First-principles data

Formula, Space group, System, Method, Remark, Calculated band gap [eV], experiment
MoSSe, "P-3m1, trigonal", "2D slab, 5L", PBEsol, -, 0.60, "MoSSe (Janus 1H monolayer, P3m1): optical gap = 1.75 eV (monolayer, 77 K, photoluminescence)"
wurtzite aluminium nitride, -, -, PBEsol, -, 3.95, "band gap = 6.3 eV (wurtzite, 298 K)"
Pt, Fm-3m, "(001) surface, 9.8 Å film", RPBE, -, 0.00, "bulk Pt (Fm-3m): band gap = 0 eV (a metal, no gap)"
Hg2S4SeZn3, "Imm2, orthorhombic", -, PBEsol, -, 0.45, -
WCr2Si6, C222, "(001) surface, 12.8 Å film", PBE, doubtful, 0.00, -
O4SiSn (100) surface, "P-421m, tetragonal", 6.8 Å thick layer, HSE06@PBE, -, 3.70, -
MoO4W, "Cm, monoclinic", -, r²SCAN+rVV10, -, 0.88, -
WS2, P63/mmc, "sheet, 3 layers", PBE0@PBE, -, 2.29, "WS2 (P63/mmc): optical gap = 1.98 eV (nanostructure, 1 layer, room-temperature photoluminescence)"
MgSbSe3, -, 2D slab, PBE0@PBE, -, 2.55, -
galena (lead monosulfide), -, -, r2SCAN, -, 0.70, band gap = 0.39 eV (300 K)
Be3S4Se2Zn3, "Cm, monoclinic", -, HSE06@PBE, -, 3.95, -
β-Sn3N4, P63/m, "(0001) surface, 3.5 Å film", PBE, -, 1.17, "bulk Sn3N4 (Fd-3m): band gap = 1.6 eV (powder, soft X-ray absorption and emission spectroscopy)"
Pb4SSe2Te (110) surface, "P4mm, tetragonal", 12.3 Å thick layer, HSE06, -, 1.27, -
As2PtZn (11-20) surface, "R3m, rhombohedral", 8.0 Å thick layer, PBEsol, -, 0.00, -
Ca4Cl5F3, P-43m, -, HSE06@PBE, -, 6.59, -
Hf6N8TiZr, "Cm, monoclinic", -, optB88-vdW, -, 0.00, -
H2Li8NP, "I-4, tetragonal", -, LDA, -, 1.43, -
AlAs5GaIn3, "Cm, monoclinic", -, PBE0@PBE, -, 1.45, -
BrK2PPb, "Cmmm, orthorhombic", -, HSE06, "doubtful: the step to a band edge, which was taken from another method's bands, may not hold here", 0.00, -
MgO2Zn (11-20) surface, "R-3m, rhombohedral", 4.5 Å thick layer, PBE, -, 0.17, "MgO2Zn (alloy, P63mc): band gap = 4.5 eV (film)"
AlGa4P5, "I-4, tetragonal", -, HSE06@PBE, -, 2.36, -
Ni2B (dinickel boride), "I4/mcm, tetragonal", "(100) slab, 9.9 Å thick layer", r2SCAN, -, 0.00, "bulk Ni2B (I4/mcm): band gap = 0 eV (metallic, no gap)"
Mo2Sn6W, "C222, orthorhombic", -, PBE, doubtful: the gap is so narrow that the bands may be crossed or inverted, 0.11, -
CdO2Zn, "P3m1, trigonal", -, HSE03, -, 1.21, -
Ga2NAs, -, "(11-20) film, about 7 Å thick (on the ordered crystal's own axes)", PBEsol, -, 0.60, -
AlIn3O6, "R3, rhombohedral", -, PBEsol, -, 1.72, -
CLi4SrTe (11-20) surface, "R3m, rhombohedral", 6.4 Å thick layer, HSE06, "doubtful: the cells may differ in a second way, such as a distortion that only some of them made, so their differences needn't come from the stated change", 0.50, -
Sc4InN5, C2/m, "(100) surface, 9.2 Å film", r²SCAN+D3(BJ), -, 0.00, -
SrZrO2, R3m, -, WC, -, 0.31, -
NaLi3TiSe4, P-43m, -, PBEsol, -, 2.17, -
antifluorite dipotassium telluride (111) surface, -, 14.3 Å thick layer, HSE06@PBE, -, 2.75, -
anticotunnite sodium monosulfide (001) surface, -, 8.3 Å thick layer, HSE06@PBE, -, 2.83, -